Calculated properties

compound; symmetry; experiment; functional; bulk modulus [GPa]
Tl3HgCs; I4mm; -; r²SCAN; 19
Ge5Te6; C2/m; -; r²SCAN+rVV10; 44
Ge2TeSe; R-3m; Ge2TeSe (alloy, R3m): bulk modulus = 43 GPa (synchrotron powder XRD in a diamond anvil cell); r²SCAN; 57
Zn3LaSi; I4mm; -; GGA-PBEsol; 89
Ga2SbTe3; Immm; -; r²SCAN+rVV10; 49
Nb5In2; C2/m; -; r²SCAN; 151
BiSb2Te3; P-3m1; -; DFT-LDA; 46
In2HgCu2S5; Cm; -; r²SCAN; 69